{"formula": "Hf3ZrO8", "sg": "P-1", "xc": "r²SCAN", "volume [Å³ per atom]": 12}
{"formula": "spinel CdSc2S4", "xc": "r²SCAN", "volume [Å³ per atom]": 22}
{"formula": "perovskite LaNiO3", "sg": "R-3c", "xc": "r²SCAN", "volume [Å³ per atom]": 11, "expt.": "volume 11.30 Å³/atom (diffraction)"}
{"formula": "Fe3Ni12Rh", "sg": "P4/mmm", "xc": "r²SCAN", "volume [Å³ per atom]": 11}
{"formula": "BaAgZn", "sg": "P-6m2", "xc": "r²SCAN", "volume [Å³ per atom]": 29}
{"formula": "Ba2ZnO3", "sg": "Pnma", "xc": "r²SCAN", "volume [Å³ per atom]": 17, "expt.": "Ba2ZnO3 (C2/c): volume 17.36 Å³/atom (diffraction)"}
{"formula": "titanium(IV) carbonate", "sg": "P2_1/c", "xc": "r²SCAN", "volume [Å³ per atom]": 12}
{"formula": "Ho2PSe", "sg": "Pmmn", "xc": "r²SCAN", "volume [Å³ per atom]": 23}
{"formula": "Cs2CaCl4", "sg": "I4/mmm", "xc": "r2SCAN+rVV10", "volume [Å³ per atom]": 35}
{"formula": "cuprous oxide", "sg": "Fm-3m", "case": "no spin", "xc": "r²SCAN", "volume [Å³ per atom]": 11, "expt.": "Cu2O (Pn-3m): volume 12.97 Å³/atom (diffraction)"}
{"formula": "PrScSi", "sg": "I4/mmm", "xc": "r2SCAN+rVV10", "volume [Å³ per atom]": 25}
{"formula": "Nb5Mo", "sg": "C2/m", "xc": "r²SCAN", "volume [Å³ per atom]": 18}
{"formula": "Sr3Zn4Ge4", "sg": "Immm", "xc": "r²SCAN", "volume [Å³ per atom]": 22}
{"formula": "Rh3Ir", "sg": "Pm-3m", "xc": "r²SCAN", "volume [Å³ per atom]": 14}
{"formula": "Ba2MgO3", "sg": "C2/c", "xc": "r²SCAN", "volume [Å³ per atom]": 18}
{"formula": "Y3FeAl3Si2", "sg": "P-62m", "xc": "r²SCAN", "volume [Å³ per atom]": 19}